Computed values

When O2Si (P3121) at ambient pressure is measured, the volume is 12.62 Å³/atom (diffraction). We ran GGA-PBE on O₂Si (P3₁21) (at p = 5 GPa) and found that its atomic volume is 12 Å3/atom.